HgTlCl$_{3}$ in Pnma, #62
functional: r2SCAN+rVV10
volume per atom: 26.8 A^3/atom

C$_{5}$H$_{9}$O$_{3}$NS in P1, #1
functional: r2SCAN+D4
volume per atom: 9.1 A^3/atom
measured: volume 9.70 Å³/atom (298 K, diffraction)

SnThI$_{6}$ in P$\bar{3}$1c, #163
functional: r2SCAN+rVV10
volume per atom: 44.8 A^3/atom

Ni$_{2}$GdS in Pnma, #62
functional: r2SCAN
volume per atom: 16.2 A^3/atom

Mg2TaN3 in Cc
functional: PBE
volume per atom: 10.6 A^3/atom

CaC$_{2}$O$_{4}$ in P4$_{2}$/mnm, #136
functional: r2SCAN+rVV10
volume per atom: 12.4 A^3/atom

TaRbF$_{6}$ in R$\bar{3}$, #148
functional: HSE06
volume per atom: 17.9 A^3/atom

MoNi4Be5 in P4/mmm
functional: r2SCAN
volume per atom: 9.3 A^3/atom

SnRhY in Pnma, #62
functional: r2SCAN
volume per atom: 21.2 A^3/atom

HfO$_{2}$ in Pca2$_{1}$, #29
functional: PBE0
volume per atom: 11.1 A^3/atom
measured: HfO2 (P21/c): volume 11.53 Å³/atom (diffraction)

MoKF$_{4}$ in Cmcm, #63
functional: PBE
volume per atom: 17.6 A^3/atom

TaON in Pnma
functional: HSE06
volume per atom: 9.4 A^3/atom
measured: TaON (P21/c): volume 10.66 Å³/atom (diffraction)

CoLiN in Pmma, #51
functional: r2SCAN
volume per atom: 10.7 A^3/atom

GaMgNaH$_{6}$ in P$\bar{3}$1c, #163
functional: r2SCAN
volume per atom: 11.0 A^3/atom

Ir$_{3}$Hf$_{9}$ScSi in P6$_{3}$/mmc, #194
functional: r2SCAN
volume per atom: 19.6 A^3/atom

ZnBeB$_{6}$ in R$\bar{3}$m, #166
functional: PBE
volume per atom: 9.1 A^3/atom

TaAlMg$_{2}$O$_{6}$ in R3, #146
functional: PBE
volume per atom: 10.5 A^3/atom

PtCs$_{2}$Br$_{5}$ in P4/mmm, #123, without spin polarization
functional: r2SCAN+rVV10
volume per atom: 36.6 A^3/atom

Fe$_{4}$SrO$_{7}$ in P312, #149
functional: r2SCAN
volume per atom: 12.7 A^3/atom

CsCu3Se3 in Pm-3n
functional: r2SCAN
volume per atom: 22.7 A^3/atom

CoWB$_{2}$ in Pnma, #62
functional: r2SCAN
volume per atom: 9.0 A^3/atom

NbHf$_{2}$InO$_{8}$ in P1, #1
functional: r2SCAN
volume per atom: 11.5 A^3/atom

FeMg$_{2}$SrH$_{8}$ in P$\bar{3}$m1, #164
functional: PBE
volume per atom: 9.6 A^3/atom

BiGa$_{2}$ZnNi$_{2}$ in P$\bar{3}$m1, #164
functional: PBE
volume per atom: 17.9 A^3/atom